## Ba3Cu2Sc2O5S2 (space group I4/mmm)
DFT-r2SCAN results
calculated band gap: 2.0 eV
experiment: band gap = 3.24 eV (powder, diffuse reflectance)

## SnGeSe$_{3}$ (space group #162)
DFT-HSE06 results
calculated band gap: 0.0 eV

## ZrCo$_{4}$Ge$_{2}$ (space group #136)
DFT-r2SCAN results
calculated band gap: 0.0 eV

## BiTeO$_{4}$ (space group #5)
DFT-HSE06 results
calculated band gap: 3.7 eV

## RbCeF$_{4}$ (space group #62)
DFT-HSE06 results
calculated band gap: 4.7 eV

## C$_{13}$H$_{18}$N$_{2}$O$_{4}$ (space group #9)
DFT-HSE06 results
calculated band gap: 4.1 eV

## chalcopyrite MgGeSb$_{2}$
GW (G₀W₀@r2SCAN) results
calculated band gap: 1.1 eV

## PdGaO$_{2}$ (space group #194)
DFT-HSE06 results
calculated band gap: 0.0 eV

## CaPbHgO$_{4}$ (space group #10)
DFT-HSE06 results
calculated band gap: 1.4 eV

## La$_{3}$Pd$_{2}$Sn$_{7}$ (space group #65)
DFT-r2SCAN results
calculated band gap: 0.0 eV

## CdMn3Br8 (space group R-3m)
DFT-HSE06 results
calculated band gap: 3.8 eV

## Ti$_{2}$PtAl (space group #123)
DFT-r2SCAN results
calculated band gap: 0.0 eV

## PaCu$_{5}$ (space group #216)
DFT-HSE06 results
calculated band gap: 0.4 eV

## Li$_{3}$Ni$_{2}$Fe$_{2}$O$_{8}$ (space group #2)
DFT-HSE06 results
calculated band gap: 1.0 eV

## CsNaTcF$_{6}$ (space group #163)
DFT-HSE06 results
calculated band gap: 4.5 eV

## Mn$_{2}$NbO$_{3}$(PO$_{4}$) (space group #8)
DFT-HSE06 results
calculated band gap: 4.0 eV

## Fr$_{3}$(B$_{12}$H$_{12}$)I (space group #166)
DFT-HSE06 results
calculated band gap: 5.3 eV

## Ba$_{8}$RhP$_{3}$Br$_{4}$ (space group #166)
DFT-HSE06 results
calculated band gap: 1.9 eV

## Sr$_{2}$Ge$_{3}$O$_{8}$ (space group #12)
GW (G₀W₀@r2SCAN) results
calculated band gap: 5.4 eV

## NaAg2ScBr6 (space group R3)
DFT-HSE06 results
calculated band gap: 3.6 eV

## RhGeSb (space group P21/c)
DFT-HSE06 results
calculated band gap: 0.0 eV

## BaEuAl4O8 (space group P-31m)
DFT-HSE06 results
calculated band gap: 2.2 eV

## La2Nb2N3 (space group C2/m)
DFT-r2SCAN results
calculated band gap: 0.0 eV

## ScAuSi (space group #11)
DFT-HSE06 results
calculated band gap: 0.0 eV